PBE+D3(BJ) predicts that tin zirconium niobium sulfide (SnZrNb2S8) (P3m1) (biaxial ε∥ = -0.8%, (0001) plane) has a cell length a of 3.466 Å, a cell parameter along the c axis of 23.03 Å, a theoretical density of 4.519 g cm⁻³, a mean nearest-neighbour distance of 2.511 Å, a min. Zr–1NN distance of 2.524 Å and a largest Zr–ligand distance in the first coordination shell of 2.526 Å.

GGA-PBE gives In3Ga2P5 (R3m) (-0.75% uniaxial strain along [11-20]) a theoretical energy gap of 0.7 eV.

GGA-PBE gives hafnium vanadium silicide (Hf3VSi8) (C222) a D(E) averaged from about 0.4 eV below to about 0.4 eV above EF of 0.292 states/eV per atom.

revPBE predicts that CoO2Pt delafossite (biaxial ε∥ = -2.25%, (0001) plane) has a mean Fermi speed of 5.591 10⁵ m/s.

r²SCAN gives barium lead titanium oxide (BaPbTi2O6) (P4/mmm) (with the lattice vectors of SrPbTi2O6) a mean nearest-neighbour distance of 2.119 Å and an average distance from the Ba site to its 12 nearest neighbors of 2.790 Å.

PBE+D3(BJ) predicts that tantalum molybdenum rhenium sulfide (TaMo2ReS8) (P3m1) has a mean atomic volume of 18 Å^3/atom.

PET-OMat-S (machine-learned potential) gives HfZrMo4N6 (P3m1) (+0.8% biaxial strain in the (0001) plane) a mean atomic volume of 11 Å^3/atom.

GGA-PBEsol predicts that HfZr3O8 (P4/mmm) has a mean atomic volume of 11 Å^3/atom.

LAK gives tetragonal NaNbO3 (P4/mbm) a theoretical minimum direct band gap of 2.581 eV. Experimentally, NaNbO3 (Pbcm) has a smallest direct gap of 4.45 eV (295 K, spectroscopic ellipsometry).

r²SCAN predicts that ruthenium palladium germanide (RuPdGe) (P4/nmm) has a D(E) averaged from about 0.2 eV below to about 0.2 eV above EF of 0.721 states/eV per atom and a spin polarization around the Fermi energy of -24.68 %.

PET-MAD-S 1.6 (machine-learned potential) gives lanthanum yttrium aluminum oxide (LaY5Al2O12) (Cm) ([001], [010] shear strain component = +1.12%) an E(ε) − E(0) of 0.295 meV/atom and a τ of 0.632 GPa.

GFN1-xTB (tight binding) predicts that spinel LiO4Ti2 (Fd-3m) (biaxial ε∥ = +0.75%, (001) plane) has a mean atomic volume of 8 Å^3/atom. Experiment gives unstrained LiO4Ti2 (Fd-3m) a volume of 10.55 Å³/atom (diffraction).

GFN1-xTB (tight binding) predicts that cadmium zinc gallium oxide (CdZnGa4O8) (F-43m) has a lowest ω_opt(Γ) (< 0 if imaginary) of 72.58 cm-1.

GGA-PBE predicts that lead tin titanium oxide (Pb2SnTiO6) (R3m) has a mean atomic volume of 14 Å^3/atom.

PBE+U gives sodium titanium oxide (Na2TiO3) (Immm) a theoretical energy gap of 1.8 eV.

GGA-PBEsol predicts that molybdenum vanadium oxide (MoV3O8) (C2/m) (biaxial ε∥ = -1.5%, (001) plane) has a D(E) averaged from about 0.4 eV below to about 0.4 eV above EF of 0.616 states/eV per atom, a spin polarization around the Fermi energy of 23.79 % and a max. atomic spin moment ms of 0.703 μ_B.

GGA-PBEsol predicts that magnesium nickel phosphide (MgNi2P) (Pnma) (under uniaxial strain of -0.5% in the [001] direction) has a D(E) averaged from about 0.4 eV below to about 0.4 eV above EF of 0.386 states/eV per atom, an E(ε) − E(0) of 0.114 meV/atom and a σ_uniaxial (tensile > 0) of -0.673 GPa.

MACE-MPA-0 (machine-learned potential) predicts that As2B5P3 (R3m) has a formation energy of -0.2 eV per atom.

HSE gives thallium zinc titanium sulfide (Tl2ZnTiS4) (C2/m) a theoretical minimum direct band gap of 1.082 eV.

GGA-PBE gives strontium titanium manganese telluride (Sr2TiMnTe6) (P-3m1) a formation energy of -0.8 eV per atom.

GLLB-SC gives AsGa3O12P2 (C2) a theoretical minimum direct band gap of 7.085 eV.

PET-MAD-S 1.6 (machine-learned potential) predicts that cadmium titanium tin oxide (Cd2TiSnO6) (R3) (biaxial ε∥ = +1.6%, (0001) plane) has a mean atomic volume of 13 Å^3/atom.

AM05 predicts that O4SiZr (Cmmm) has a mean atomic volume of 10 Å^3/atom. As measured, O4SiZr (I41/amd) has a volume of 10.95 Å³/atom (diffraction).

SCAN gives MgAl2SnO6 (R32) a hole conductivity effective mass (directional harmonic mean) of 0.738 m0.